Crystal, Space group, Case, Method, Remark, Calculated smallest direct gap [eV], experiment
Rb2TeBr4I2, "C2/m, monoclinic", -, GW (G0W0@HSE06), -, 3.516, -
ScTaO4, I-4m2, -, HSE, -, 4.574, -
ScGaN2, Amm2, -, optB88-vdW, -, 0.897, -
SnB2O3H2, "P31m, trigonal", -, RS-DDH+SOC, -, 5.538, -
YScIn2N4, R3m, "-3% uniaxial strain along [0001], other dimensions held", MS-PBEl, -, 1.851, -
ordered In0.5Ga0.5Te, "P3m1, trigonal", (0001)-plane biaxial strain: +2.4%, HSEsol, -, 0.331, -
N, "C2/c, monoclinic", at a pressure of 2 GPa, PBEsol+D3(BJ), -, 6.620, "N2 (Pa-3): optical gap 8.5 eV (film, 6 K, VUV absorption)"
SrCd2P2, "P-3m1, trigonal", with the lattice vectors of CaCd2P2, HSE, -, 1.666, "SrCd2P2 (P-3m1): band gap 1.29 eV (a direct gap, at 298 K, by photoluminescence, on a powder)"
ordered Ge0.5Si0.5C, "R3m, rhombohedral", uniaxial strain ε = -1% along [0001], B3LYP, -, 3.667, -
ZnIn2GeO6, "R-3, rhombohedral", with the lattice vectors of ZnIn2SiO6, HSE, -, 3.364, -
ordered Ba0.125Sr0.875Ge2, "Pm, monoclinic", with the lattice vectors of BaSr7Si16, HSE, -, 0.810, -
wurtzite AlSb, "P63mc, hexagonal", -, AM05, -, 1.051, "AlSb (cubic): smallest direct gap 2.3 eV (4.2 K, at the Γ point)"
Sr3Bi2O8, "R-3m, rhombohedral", with the lattice vectors of Sr3V2O8, HSE, -, 3.003, -
NaBeP, "P-6m2, hexagonal", -, r²SCAN, -, 2.091, -
SnPtS4, "P-3m1, trigonal", -, PBE0, -, 2.919, -
4H-SnS2, P63mc, "+4.5% biaxial strain in the (0001) plane, other dimensions held", GW (G0W0@PBE), -, 1.826, "unstrained SnS2 (CdI2 type (C6), P-3m1): smallest direct gap 2.88 eV (direct transition, optical absorption)"
TiPt3S8, "P-3m1, trigonal", -, r²SCAN+D3(BJ), -, 0.386, -
LiZrRhSn, "F-43m, cubic", -, TPSSh, -, 2.344, -
CaMoO4, "P2/c, monoclinic", -, HSE, -, 4.542, "CaMoO4 (I41/a): band gap 4.76 eV (single crystal, optical absorption edge)"
LuOBr, "P4/nmm, tetragonal", -, GGA-PBEsol, -, 4.138, -
ordered Ba2AgAs0.5P0.5, "P2/m, monoclinic", -, AM05, -, 0.777, -
ordered Hf0.2Ti0.8S2, "C2/m, monoclinic", (001)-plane biaxial strain: -1.6%, GW (G0W0@r²SCAN), doubtful, 0.901, -
ScZrTaO6, "P42nm, tetragonal", (001)-plane biaxial strain: +2.4%, B1WC, -, 4.769, -
ordered Sn0.5Ge0.5O2, "I-4m2, tetragonal", -, GGA-PBEsol, -, 1.819, -